| crystal | space group | system | method | result | expt. |
|---|---|---|---|---|---|
| tetragonal ordered Sc0.5Al0.5N | #115 | - | PBEsol | density 3.372 g/cm3; mean nearest-neighbor separation 1.967 Å; a-axis length 3.254 Å; lattice constant c 4.649 Å; average nearest-neighbor distance at the 4-coordinate Sc site 2.071 Å | - |
| hexagonal VMoN2 | #187 | - | PBEsol | density 7.990 g/cm3; mean nearest-neighbor separation 2.083 Å; a-axis length 2.828 Å; lattice constant c 5.247 Å; average nearest-neighbor distance at the 6-coordinate Mo site 2.119 Å | - |
| tetragonal RuNbGe2 | #119 | - | PBEsol | density 9.275 g/cm3; mean nearest-neighbor separation 2.620 Å; a-axis length 3.705 Å; lattice constant c 8.850 Å; average nearest-neighbor distance at the 12-coordinate Ge site 2.797 Å | - |
| zinc-blende BeSe | - | - | PBEsol | density 4.298 g/cm3; mean nearest-neighbor separation 2.227 Å; a-axis length 5.142 Å; average nearest-neighbor distance at the 4-coordinate Be site 2.227 Å | density 4.315 g/cm³ (sphalerite), a = 5.14 Å (cF8) |
| cubic ordered YAs0.75P0.25 | #221 | - | PBEsol | density 5.441 g/cm3; mean nearest-neighbor separation 2.857 Å; a-axis length 5.714 Å; average distance between As and its 6 nearest neighbours 2.857 Å; average distance between P and its 6 nearest neighbours 2.857 Å | - |
| ZrTaC2 | P-6m2 | - | PBEsol | density 10.49 g/cm3; mean nearest-neighbor separation 2.250 Å; a-axis length 3.195 Å; lattice constant c 5.302 Å; average nearest-neighbor distance at the 6-coordinate Ta site 2.228 Å | - |
| Al2GaN3 | P-3m1 | - | PBEsol | density 5.302 g/cm3; mean nearest-neighbor separation 2.042 Å; a-axis length 2.902 Å; lattice constant c 7.114 Å; average nearest-neighbor distance at the 6-coordinate Al site 2.035 Å | - |
| tetragonal GaAlNa | #129 | - | PBEsol | density 3.117 g/cm3; mean nearest-neighbor separation 2.803 Å; a-axis length 4.063 Å; lattice constant c 7.724 Å; average nearest-neighbor distance at the 4-coordinate Ga site 2.674 Å | - |
| trigonal Ti2TaC2N | #164 | - | PBEsol | density 8.646 g/cm3; mean nearest-neighbor separation 2.149 Å; a-axis length 3.058 Å; lattice constant c 7.462 Å; average nearest-neighbor distance at the 6-coordinate Ta site 2.194 Å | - |
| hexagonal InCdMg6 | #187 | - | r2SCAN | density 3.573 g/cm3; mean nearest-neighbor separation 3.101 Å; a-axis length 6.308 Å; lattice constant c 5.030 Å; average distance between Cd and its 12 nearest neighbours 3.124 Å; average distance between In and its 12 nearest neighbours 3.131 Å | - |
| tetragonal AgYSb2 | #129 | - | PBEsol | density 7.785 g/cm3; mean nearest-neighbor separation 2.963 Å; a-axis length 4.272 Å; lattice constant c 10.29 Å; average nearest-neighbor distance at the 12-coordinate Y site 3.273 Å | a = 4.276, c = 10.48 Å (polycrystal, quoted from Sologub et al.) |
| Sc2Co | I4/mcm | - | PBEsol | density 4.616 g/cm3; mean nearest-neighbor separation 2.674 Å; a-axis length 6.214 Å; lattice constant c 5.547 Å; average nearest-neighbor distance at the 15-coordinate Sc site 3.136 Å | a = 6.377, c = 5.618 Å (diffraction) |
| CuAu-ordered AlGaAs2 | P-4m2 | - | PBEsol | density 4.483 g/cm3; mean nearest-neighbor separation 2.457 Å; a-axis length 4.015 Å; lattice constant c 5.666 Å; average nearest-neighbor distance at the 4-coordinate Al site 2.457 Å | - |
| cubic ordered LaSb0.75P0.25 | #221 | - | PBEsol | density 6.189 g/cm3; mean nearest-neighbor separation 3.172 Å; a-axis length 6.345 Å; average distance between P and its 6 nearest neighbours 3.172 Å; average distance between Sb and its 6 nearest neighbours 3.172 Å | - |
| zinc-blende InP | #216 | (001)-plane biaxial strain: -0.5% | PBEsol | density 4.782 g/cm3; mean nearest-neighbor separation 2.543 Å; minimum first-shell coordination distance d_min of In 2.543 Å; largest In–ligand distance in the first coordination shell 2.543 Å; relative change in the (001) interplanar spacing 0.554 % | unstrained InP (zincblende, F-43m): density 4.78 g/cm³ |
| δ′-LiAl3 | Pm-3m | - | PBEsol | density 2.284 g/cm3; mean nearest-neighbor separation 2.827 Å; a-axis length 3.998 Å; average nearest-neighbor distance at the 12-coordinate Li site 2.827 Å | a = 4.01 Å (δ' (L12)) |